{"formula": "(010) GeNiY2 surface", "sg": "P2_1/m", "case": "film thickness 4.1 Å", "xc": "r²SCAN+rVV10", "remark": "doubtful: the gap is so narrow that the bands may be crossed or inverted", "computed energy band gap [eV]": 0.1}
{"formula": "Al4As8GaIn3", "sg": "Pm", "xc": "r²SCAN50", "computed energy band gap [eV]": 3.7}
{"formula": "(010) Cl2CsFHg surface", "sg": "P2_1/m", "case": "film thickness 6.7 Å", "xc": "optB88-vdW", "remark": "doubtful: the cells may differ in a second way, such as a distortion that only some of them made, so their differences needn't come from the stated change", "computed energy band gap [eV]": 2.9}
{"formula": "In3Ga3P4Sb2", "sg": "Cm", "xc": "GW (G0W0 from r²SCAN)", "computed energy band gap [eV]": 0.8}
{"formula": "(100) HgMgTe2 surface", "sg": "Pmn2_1", "case": "film thickness 4.6 Å", "xc": "HSE06", "computed energy band gap [eV]": 2.7}
{"formula": "(11-20) LaPd2Sb2Zr surface", "sg": "P-3m1", "case": "film thickness 9.1 Å", "xc": "TM", "computed energy band gap [eV]": 0.0}
{"formula": "(110) B1 lead(II) telluride surface", "case": "film thickness 13.7 Å", "xc": "PBE0@PBE", "computed energy band gap [eV]": 1.9, "measured": "bulk PbTe (rock salt, Fm-3m): band gap 0.19 eV (4 K, earlier experiment)"}
{"formula": "AgBr", "case": "(110) film, about 14 Å thick, with Na for the outermost Ag", "xc": "HSEsol", "computed energy band gap [eV]": 2.5}